Q: What does HSE06 hybrid DFT give for Ti6IrGa2 (space group P-62m)?
A: The calculated band gap is 0.00 eV.

Task: estimate the HSE06+D3(BJ) result for CH8N4O4Te (space group P-1).
Answer: calculated band gap 4.47 eV

Q: What does r2SCAN meta-GGA give for SmNiRuGe2 (space group I-4m2) (under 4.5 GPa pressure)?
A: The calculated band gap is 0.00 eV.

Task: estimate the MS1 result for barium dititanate (BaTi2O5) (space group C2/m) (remark: doubtful: the cells may differ in a second way, such as a distortion that only some of them made, so their differences needn't come from the stated change).
Answer: calculated band gap 2.32 eV
Experiment gives BaTi2O5 (C2) a band gap of 3.4 eV (single crystal, optical absorption edge).

Task: estimate the GW (G₀W₀@HSE06) result for Nb2O5 (space group P-1).
Answer: calculated band gap 4.67 eV
In the lab, Nb2O5 (amorphous) shows a band gap of 3.4 eV.

Task: estimate the r2SCAN meta-GGA result for Li2Cu2CrTe4 (space group C2/m).
Answer: calculated band gap 0.00 eV

Task: estimate the BEEF-vdW result for Ag3AuIn8 (space group Ibam).
Answer: calculated band gap 0.00 eV

Q: What does DFT (PBEsol) give for MgCd3Te4 (space group R3m)?
A: The calculated band gap is 0.93 eV.

Task: estimate the HISS result for Ta4Pd (space group I4/m).
Answer: calculated band gap 0.00 eV

Q: What does HISS give for CeAu2Si2 (space group I4/mmm)?
A: The calculated band gap is 0.00 eV.
As measured, it has a band gap of 0 eV (a metal, no gap).

Task: estimate the PBEsol+D3 result for CsYbF3 (space group Pm-3m).
Answer: calculated band gap 0.00 eV

Q: What does r2SCAN0 give for Ca6MoWO12 (space group R-3) (under uniaxial strain of +3% in the [11-20] direction, other dimensions fixed)?
A: The calculated band gap is 5.08 eV.

Task: estimate the HSE06 hybrid DFT result for GaBP2 (space group P3m1) ((11-20) in-plane biaxial strain of -0.8%).
Answer: calculated band gap 0.74 eV

Q: What does HSE06+D3(BJ) give for C6H9FO4 (space group P212121) (under 6 GPa pressure)?
A: The calculated band gap is 5.92 eV.

Task: estimate the HSEsol result for Co2Ag2Cu3 (space group Cm).
Answer: calculated band gap 0.00 eV

Task: estimate the HSE06 hybrid DFT result for HfZrIr2Co2In2 (space group P-4m2) ((001) in-plane biaxial strain of -2.4%).
Answer: calculated band gap 0.00 eV

Q: What does r2SCAN meta-GGA give for YS2 (space group C2/m)?
A: The calculated band gap is 2.21 eV.

Q: What does HSE06 hybrid DFT give for Hf3ZrNi4Ga2Sb2 (space group C2) (under uniaxial strain of +2.4% in the [001] direction, other dimensions fixed)?
A: The calculated band gap is 0.56 eV.

Task: estimate the WC result for K3AsP2 (space group C2/c).
Answer: calculated band gap 0.54 eV

Q: What does HSE06 hybrid DFT give for wurtzite zinc sulphide (wurtzite input cell)?
A: The calculated band gap is 3.45 eV.
In the lab, ZnS (P63mc) shows a band gap of 3.89 eV (2H).

Task: estimate the DFT (PBEsol) result for D019 WIr3 ((11-20) in-plane biaxial strain of -1.6%).
Answer: calculated band gap 0.00 eV

Q: What does DFT-LDA give for cadmium diarsenide (CdAs2) (space group I4122) (remark: doubtful: the gap is so narrow that the bands may be crossed or inverted)?
A: The calculated band gap is 0.07 eV.
Experiment gives CdAs2 (I4122) a band gap of 1.0 eV (approximate value, crystalline).

Q: What does HSE06+D3 give for C6F4I2 (space group P21/c) (-2% biaxial strain in the (001) plane)?
A: The calculated band gap is 4.06 eV.

Task: estimate the WC result for LuCoAl4 (space group Cmcm).
Answer: calculated band gap 0.00 eV

Q: What does HSE06 hybrid DFT give for WOS (space group P4/nmm)?
A: The calculated band gap is 0.00 eV.

Task: estimate the PBEsol+DMFT result for MnPd4Pt (space group C2/m).
Answer: calculated band gap 0.00 eV

Q: What does DFT-LDA give for C6H11NSe5 (space group P1) (under 8 GPa pressure)?
A: The calculated band gap is 0.89 eV.

Q: What does PBEsol+DMFT give for kagome iron germanide (under uniaxial strain of +3% in the [0001] direction, other dimensions fixed)?
A: The calculated band gap is 0.00 eV.
Experimentally, unstrained FeGe (hexagonal kagome (CoSn type), P6/mmm) has a band gap of 0 eV (metallic, no gap).

Q: What does HSE06 hybrid DFT give for Zn2In2GaGe (space group P1) ((001) in-plane biaxial strain of -0.8%)?
A: The calculated band gap is 0.00 eV.

Q: What does PBEsol+DMFT give for MnNi2 (space group C2/m) (+0.75% uniaxial strain along [010])?
A: The calculated band gap is 0.00 eV.

Q: What does r2SCAN meta-GGA give for Ti2CrN (space group P63/mmc)?
A: The calculated band gap is 0.00 eV.

Q: What does HSE06 hybrid DFT give for AgBr3 (space group R-3m)?
A: The calculated band gap is 1.25 eV.